Computed values

cubic BaSnO3 (Pm-3m) / MACE-MPA-0 (machine-learned potential) / GH: 83.01 GPa / Young's modulus (Voigt–Reuss–Hill average): 206.1 GPa / single-crystal elastic constant C11: 246.7 GPa / single-crystal elastic constant C12: 76.04 GPa / single-crystal elastic constant C44: 81.52 GPa / Hill-averaged Poisson ratio: 0.241 [experimental value: shear modulus = 99.9 GPa (cubic, ceramic), Young's modulus = 244 GPa (cubic, ceramic, 298 K, about 95% dense), Poisson's ratio = 0.22 (cubic, ceramic, 298 K, about 95% dense, derived from measured E and G)]
Ag-Cd compound AgCd (#221) / DFT (PBEsol) / a-axis lattice constant: 3.313 Å [experimental value: a = 3.33 Å (β', CsCl type, 298 K)]
Ge4SSe2Te (Pm) / rVV10 / a-axis lattice constant: 4.570 Å / b lattice parameter: 3.977 Å / c-axis lattice parameter: 11.35 Å
rock-salt magnesium selenide, (001)-oriented surface, 5.4 Å thick film / DFT (PBE) (remark: doubtful: it includes the strain energy of another functional's geometry) / surface energy σ: 0.33 J/m²
Ga2S2Te (I41md), (100) surface, 14.5 Å film / HSE06@PBE / ionization energy: 5.82 eV
K2Pb2PSb (P3m1), Si substituting for P, 1 in 4 / DFT (PBE) / computed energy gap between occupied and unoccupied states: 0.000 eV
sodium palladium oxide NaPd₃O₄ (#223), Cd_{Na}, 1-in-4 replacement / PET-OMAD-S (machine-learned potential) / ΔE_sub: 0.94 eV
rhombohedral BiFeO3 (R3c) / DFT-LDA / computed widest gap in the density of states around EF: 1.124 eV / computed energy gap between occupied and unoccupied states: 1.124 eV
gallium aluminum oxide GaAlO₃ (#160), two-dimensional structure, thickness of 2 layers / DFT-LDA (remark: doubtful) / work function: 4.68 eV
barium copper sulfide BaCu₂S₂ (#139) / PET-MAD-S 1.6 (machine-learned potential) / mean atomic volume: 19.0 Å3/atom [experimental value: BaCu2S2 (Pnma): volume = 19.51 Å³/atom (diffraction)]
calcium palladium silicide CaPd₂Si₂ (#139), Ge_{Si}, 1-in-10 replacement / MACE-MPA-0 (machine-learned potential) / ΔE_sub: 0.13 eV
Hf₂Ti₄C₃N₃ (#1), neutral Ti_{Hf} (next to 4 C and 2 N), 24-atom supercell, referenced to the pure elements / PET-OMat-S (machine-learned potential) / energy of formation: 0.15 eV
indium aluminum oxide InAlO₃ (#8) / DFT (PBEsol) / me*: 0.26 m0
niobium tungsten silicide Nb₃WSi₈ (#71), neutral V_{Si} (site 3 of 3), 36-atom supercell, referenced to the pure elements / DFT (PBE) / energy of formation: 3.06 eV
scandium indium nitride Sc₃In₂N₅ (#71), Al_{Sc} (site 1 of 2), 1-in-9 replacement / DFT (PBEsol) (remark: doubtful: it includes the strain energy of another functional's geometry) / ΔE_sub: 2.32 eV
gallium(II) sulfide (#186), two-dimensional structure, thickness of 3 layers / MS2 / E_vac − E_CBM: 3.83 eV